Calculations on In2Al2AsP3 in P3m1, trigonal with PET-MAD-S 1.6+D3(BJ) (machine-learned potential) yield a volume per atom of 23.3 Å³ per atom.

Calculations on HfZrHg2 in P4mm, tetragonal with MACE-MPA-0 (machine-learned potential) yield a volume per atom of 21.7 Å³ per atom.

With SG4, we obtain for Hg4Se3Te in R3m (+2.4% biaxial strain in the (11-20) plane) a volume per atom of 31.1 Å³ per atom.

With PET-MAD-S 1.6+D3(BJ) (machine-learned potential), we obtain for alpha-lithium oxide (under biaxial strain of +2.4% in the (110) plane) a volume per atom of 8.0 Å³ per atom. As measured, unstrained Li2O (Fm-3m) has a volume of 8.26 Å³/atom (diffraction).

With r2SCAN, we obtain for TaZrC in P31m, trigonal a volume per atom of 15.3 Å³ per atom.

With HSE06, we obtain for PtNiCuAl3 in P3m1, trigonal a volume per atom of 13.1 Å³ per atom.

Calculations on Mo3Sb in Pm-3n, cubic with r²SCAN+SOC yield a volume per atom of 16.5 Å³ per atom.

Calculations on Ti5VC3N3 in P3m1, trigonal with PBEsol yield a volume per atom of 9.4 Å³ per atom.

With LAK, we obtain for CoCuSn4 in P4/mmm, tetragonal a volume per atom of 21.8 Å³ per atom.

Calculations on Sc4La3BiO12 in P1 with r2SCAN yield a volume per atom of 13.5 Å³ per atom.

With r²SCAN+SOC, we obtain for LuScIn2 in P4/mmm, tetragonal a volume per atom of 23.4 Å³ per atom.

With PBEsol, we obtain for CuSi in Immm, orthorhombic a volume per atom of 13.7 Å³ per atom.

With PET-OMAD-S (machine-learned potential), we obtain for Li2BaMg2Ga2 in R-3m a volume per atom of 23.6 Å³ per atom.

Calculations on InGa2P2Sb in Imm2, orthorhombic (-1.5% [010] uniaxial strain) with HSE06 yield a volume per atom of 24.6 Å³ per atom.

With PBEsol, we obtain for Rb2CsNbO4 in I-42m, tetragonal a volume per atom of 24.5 Å³ per atom.

Calculations on CuSeO3 in P-1 (at 4 GPa) with r²SCAN+D4 (remark: not the ground state) yield a volume per atom of 12.3 Å³ per atom. Experimentally, CuSeO3 (P21/c) at ambient pressure has a volume of 13.36 Å³/atom (diffraction).

Calculations on Ca6SnO8 in Fm-3m, cubic (under 3 GPa) with LDA yield a volume per atom of 13.5 Å³ per atom.

Calculations on EuMg2Ag in Cmcm, orthorhombic with PBEsol yield a volume per atom of 24.5 Å³ per atom.

Calculations on SnPb3STe2Se in Pm with PBEsol yield a volume per atom of 30.1 Å³ per atom.

With PBEsol, we obtain for GaBP2 in P3m1, trigonal a volume per atom of 15.6 Å³ per atom.

Calculations on AlN (aluminum nitride) in P4_2/mnm, tetragonal (under biaxial strain of -1% in the (110) plane) with PBEsol yield a volume per atom of 10.7 Å³ per atom. When unstrained AlN (P63mc) is measured, the volume is 10.43 Å³/atom (diffraction).

Calculations on Mg4ZnO5 in I4/mmm (at 9 GPa) with r2SCAN yield a volume per atom of 8.9 Å³ per atom.

With PBEsol, we obtain for MgHg5Se4Te2 in P3m1 (+2% biaxial strain in the (0001) plane) a volume per atom of 31.0 Å³ per atom.

With r²SCAN+rVV10, we obtain for ScZrRuPt in F-43m, cubic a volume per atom of 17.3 Å³ per atom.